As measured, ZrSiO4 (I41/amd) has a band gap of 7.1 eV (estimate from synchrotron-excited luminescence spectra). Within DD-RSH-CAM with spin-orbit coupling, zircon (ZrSiO4) is found to have a calculated band gap of 8.08 eV. Within HSE, CdNi2TeO6 [R3] (remark: without scattering by spins) is found to have a lattice thermal conductivity along a at 300 K by the Boltzmann equation in HSE06 of 5.72 W/(m K), a lattice thermal conductivity along b at 300 K by the Boltzmann equation in HSE06 of 5.72 W/(m K), a lattice thermal conductivity along c at 300 K by the Boltzmann equation in HSE06 of 5.42 W/(m K), a mean lattice thermal conductivity with one isotope of each element at 300 K by the Boltzmann equation in HSE06 of 5.69 W/(m K) and a lattice thermal conductivity in its best direction at 300 K by the Boltzmann equation in HSE06 of 5.72 W/(m K).